First-principles data

W4FeSi2B (I4/mcm) / r²SCAN / theoretical energy band gap: 0.00 eV
ordered PdI2.5Br0.5 (P-1) / r²SCAN+rVV10 / net magnetic moment μ: 0.00 μB/atom
Na3(CO3)F (R32) / r²SCAN / mean atomic volume: 11.7 Å3/atom
Sr3OsO6 (P21/c) / r²SCAN (remark: the crystal is unstable) / energy cost of O2 loss: 4.31 eV per molecule
Cr3F7 (P21/m) / r²SCAN+U / max. atomic moment: 2.92 μ_B / J_s: 0.00 T / energy of the lowest non-ferromagnetic order relative to the ferromagnetic state: -59 meV per magnetic atom
Gd6FeBi2 (P-62m) / r²SCAN+rVV10 / max. atomic moment: 7.52 μ_B / J_s: 2.09 T / spin polarization ratio at the Fermi energy (absolute value): 40 %
I4O10 (iodine pentoxide) (P-1) / r²SCAN+D4 / enthalpy of formation: -0.20 eV per atom [observed: I2O5 (P21/c): formation enthalpy = -158.1 kJ/mol (298 K)]
Li5CaEuBi3 (I4mm) / r²SCAN+rVV10 / bulk modulus: 34 GPa
Tl2InAlTe4 (I-42m) / r²SCAN+rVV10 / net magnetic moment μ: 0.00 μB/atom
TeO2 (tellurium dioxide) (Pnma) / r²SCAN / enthalpy of formation: -0.93 eV per atom [observed: TeO2 (P41212): formation enthalpy = -322.7 kJ/mol]
Y2Th4O11 (Cm) / r²SCAN / enthalpy of formation: -3.98 eV per atom
BaZnO2 (barium zincate) (I-42d) / DD-r²SCANH with spin-orbit coupling / theoretical energy band gap: 4.97 eV
Cs3RbI4 (Im-3m) / r²SCAN / net magnetic moment μ: 0.00 μB/atom
Ni7Ga8 (R3) / PBE / calculated density: 8.02 g/cm^3 / ΔE vs. competing phases: 42 meV/atom / E_coh: 3.98 eV per atom / electronic density of states at the Fermi level N(E_F): 0.42 per eV per atom
Li5Ni8Al5O18 (C2/m) / r²SCAN+U / mean atomic volume: 8.6 Å3/atom
LiBO2 (I-42d) / AFQMC on cohesion (against r²SCAN) / ΔE_coh (AFQMC − DFT): 0.00 eV per atom
Na6O2Te (Fm-3m) / PBE / calculated density: 2.43 g/cm^3 / ΔE vs. competing phases: 53 meV/atom / E_coh: 2.74 eV per atom
BiHfSbO6 (P312) / r²SCANh / net magnetic moment μ: 0.00 μB/atom
Ba2OsH6 (Fm-3m) / HSE06 / theoretical minimum direct band gap: 3.42 eV
Sc4Ir5In (R-3m) / PBE / net magnetic moment μ: 0.00 μB/atom
Ba3BeSe4 (I-43m) / r²SCAN+rVV10 / net magnetic moment μ: 0.00 μB/atom
RbKPd (P63/mmc) / r²SCAN / enthalpy of formation: 0.11 eV per atom
Rb2NiH2 (I4/mmm) / r²SCAN / calculated density: 3.48 g/cm^3 / ΔE vs. competing phases: 211 meV/atom / E_coh: 2.16 eV per atom
γ-Be2(BO3)F / PBE / mean atomic volume: 10.4 Å3/atom [observed: Be2(BO3)F (C2/c): volume = 10.13 Å³/atom (diffraction)]
PtSi2B2P4 (P1) / PBE / net magnetic moment μ: 0.00 μB/atom
Nb4N5 (I4/m) / PBE / mean atomic volume: 11.3 Å3/atom [observed: volume = 11.28 Å³/atom (diffraction)]
PtZnGa (P4/nmm) / r²SCAN / G: 13.1 GPa / tensile modulus: 38 GPa
KCuS (P4/nmm) / r²SCAN / mean atomic volume: 20.3 Å3/atom
Na2Ca2ThO5 (C2/m) / r²SCAN / mean atomic volume: 14.4 Å3/atom
Y2Fe3Ir (R-3m) / r²SCAN / enthalpy of formation: -0.33 eV per atom
Be2P2O7 (beryllium pyrophosphate) (C2) / Slack's formula on r²SCAN+rVV10's elastic constants / κ_L (Slack, 300 K): 16.7 W m-1 K-1
Hg2P2Se5S (Cc) / r²SCAN+rVV10 / enthalpy of formation: -0.20 eV per atom